Q: What does SCAN give for a two-dimensional (2D) nanosheet of GeBi2Te4 (uniaxial ΔL/L0 = +1% along the in-plane direction orthogonal to a shortest lattice vector) (remark: doubtful)?
A: The electron affinity is 4.46 eV.

Q: What does SevenNet-0 (machine-learned potential) give for LuInO3 (space group R-3c)?
A: The volume is 14.0 Å³ per atom.

Task: estimate the DFT-r2SCAN result for LiFePO4 (space group Pnma) (remark: not the ground state).
Answer: magnetic moment 0.57 μB per atom
In experiments on it, the saturation moment per atom is 0.6286 μB (orthorhombic olivine, single crystal, in a saturating field, 5 K, pulsed-field magnetization).

Task: estimate the HSE06@PBE result for a two-dimensional (2D) nanosheet of GeSb2Se4 (remark: doubtful).
Answer: electron affinity 5.36 eV

Q: What does PBEsol+D3(BJ) give for zinc-blende cadmium telluride?
A: The computed band gap is 0.85 eV.
When it is measured, the band gap is 1.47 eV (300 K).

Q: What does SCAN give for orthorhombic calcium titanate (space group Amm2, #38)?
A: The computed smallest direct gap is 3.169 eV.
Measurements on CaTiO3 (orthorhombic perovskite, Pnma) find a smallest direct gap of 3.5 eV (Gamma-Gamma, approximate).

Task: estimate the DFT (LDA) result for cubic Ag-Cu-Pd-Al compound AgCuPdAl (space group F-43m, #216) (remark: doubtful: it includes the strain energy of another functional's geometry).
Answer: formation energy -0.35 eV per atom

Task: estimate the SCAN result for rhombohedral Hf2Si3C5 (space group R3m, #160) (+3% equibiaxial strain in (0001)).
Answer: electron effective mass 0.72 electron masses

Q: What does revTPSS give for chalcopyrite AgAlS2 (space group I-42d)?
A: The volume is 21.2 Å³ per atom.
Experiment gives it a volume of 20.80 Å³/atom (diffraction).

Q: What does DFT-PBEsol give for orthorhombic Hf4CN3 (space group Cmmm, #65)?
A: The lattice constant a is 6.393 Å, the lattice constant b is 9.036 Å, the lattice constant c is 3.199 Å, the density is 13.80 g/cm³, the mean distance to the nearest neighbour is 2.252 Å and the shortest distance from Hf to its first shell of neighbours is 2.242 Å.

Q: What does DFT-PBEsol give for a sheet of GeWTe3 (on the lattice of GeCrTe3)?
A: The electron affinity is 4.39 eV.

Q: What does DFT-PBEsol give for trigonal Ti-Cu-Sn compound Ti10CuSn6 (space group P-31m, #162) (+1.5% shear deformation between [1-100] and [11-20])?
A: The computed band gap is 0.00 eV.

Task: estimate the DFT-PBEsol result for cubic barium stannate.
Answer: shear modulus (Hill average) 96.26 GPa, Young's modulus (Hill average) 238.1 GPa, elastic constant C11 283.6 GPa, elastic constant C12 84.28 GPa and elastic constant C44 94.04 GPa
In experiments on it, the shear modulus is 99.9 GPa (polycrystal, 95% dense, ultrasonic pulse-echo) and the Young's modulus is 244 GPa (cubic, ceramic).

Q: What does AM05 give for tetragonal thallium zinc mercury bromide (Tl2ZnHgBr6) (space group P4/mmm, #123) (at p = 4.5 GPa)?
A: The computed band gap is 0.00 eV.

Task: estimate the PET-OMat-S (machine-learned potential) result for alpha-germanium telluride (space group R3m, #160).
Answer: volume 28.3 Å³ per atom
Experimentally, GeTe (Fm-3m) has a volume of 26.81 Å³/atom (diffraction).

Task: estimate the CHGNet 0.3.0 (machine-learned potential) result for MgZn2O3 (space group P3m1) (-2% biaxial strain in the (0001) plane).
Answer: energy relative to the unstrained cell 5.433 meV/atom and mean in-plane stress, positive in tension -3.567 GPa

Task: estimate the DFT-r2SCAN result for orthorhombic Mo2SiGe3 (space group Amm2, #38) (remark: doubtful: it includes the strain energy of another functional's geometry).
Answer: formation energy -0.17 eV per atom

Q: What does PBE+D3(BJ) give for monoclinic WZrS2Se2 (space group Pm, #6)?
A: The formation energy is -0.94 eV per atom.

Task: estimate the DFT-PBE result for hexagonal dicobalt silicide (space group P6_3/mmc, #194).
Answer: density 7.576 g/cm³, mean distance to the nearest neighbour 2.311 Å, lattice constant a 3.887 Å, lattice constant c 4.889 Å and mean distance from the Co site to its first shell of neighbours 2.488 Å
Experimentally, Co2Si (α (orthorhombic), Pnma) has a density of 7.42 g/cm³.

Q: What does PBE+D3(BJ) give for rhombohedral In3SbTe6 (space group R3m, #160)?
A: The formation energy is -0.22 eV per atom.

Task: estimate the PET-MAD-S 1.6 (machine-learned potential) result for tetragonal K2ZnSiSe4 (space group I-4, #82) (remark: without LO-TO splitting).
Answer: highest zone-center phonon 411 cm⁻¹

Q: What does HSE06@PBE give for ilmenite-type cadmium metastannate (uniaxially strained by +1.6% along [0001])?
A: The computed band gap is 2.67 eV.
In the lab, unstrained CdSnO3 (ilmenite, R-3) shows a band gap of 3.07 eV.

Task: estimate the RPBE result for monoclinic GaAl2P2As (space group Cm, #8).
Answer: hole mass (harmonic mean over directions) 0.324 m_e

Task: estimate the DFT-PBEsol result for monoclinic VTi2S2Se4 (space group C2/m, #12) (in the unit cell of VSn2S2Se4).
Answer: density of states within about 0.2 eV of the Fermi level 0.660 states/eV per atom, spin polarisation near the Fermi level 72.68 % and largest spin moment on one atom 1.325 μB

Q: What does DFT-PBE give for tetragonal zirconium chromium nitride (ZrCr2N3) (space group I4/mmm, #139) (remark: not the ground state)?
A: The magnetic moment is 0.94 μB per atom.

Task: estimate the revPBE+D3(BJ) result for tetragonal Mg-Ag compound Mg3Ag13 (space group P4mm, #99) (remark: doubtful: it includes the strain energy of another functional's geometry).
Answer: formation energy -0.13 eV per atom

Task: estimate the PBE+D3(BJ) result for trigonal Sc3B5N8 (space group P3m1, #156).
Answer: density of states within about 0.4 eV of the Fermi level 0.313 states/eV per atom

Task: estimate the DFT-PBEsol result for hexagonal Eu-Cd-In compound Eu6CdIn (space group P-6m2, #187).
Answer: formation energy -0.24 eV per atom

Q: What does DFT-PBE give for trigonal In6SbAs2P3 (space group P31m, #157) (+1% equibiaxial strain in (0001))?
A: The computed band gap is 0.00 eV.

Q: What does PBE+U give for trigonal scandium copper gallium oxide (ScCu2GaO4) (space group P-3m1, #164)?
A: The electron effective mass is 0.42 electron masses.

Task: estimate the PBE+D3(BJ) result for TiSnS4 (space group P3m1) (remark: doubtful).
Answer: hole mass (harmonic mean over directions) 0.756 m_e

Task: estimate the DFT-PBE result for orthorhombic Er-Ti-Co compound ErTiCo11 (space group Imm2, #44).
Answer: volume 12.4 Å³ per atom